Ga3AlP3As (Cm) was studied in PET-OMat-S (machine-learned potential), where its atomic volume equals 21.5 Å³/atom.

rutile SnO2 (P42/mnm) was studied in GGA-PBEsol, where its atomic volume equals 12.2 Å³/atom. When SnO2 (P42/mnm) is measured, the volume is 11.92 Å³/atom (diffraction).

orthorhombic In3Sc5N8 (Pmm2, no. 25) (+0.8% strain applied along the [010] axis) was studied in GGA-PBE, where its atomic volume equals 12.1 Å³/atom.

CsCl-type HgMn was studied in PET-OMat-S (machine-learned potential) (remark: not the ground state), where its atomic volume equals 18.5 Å³/atom. Experiment gives it a volume of 18.38 Å³/atom (diffraction).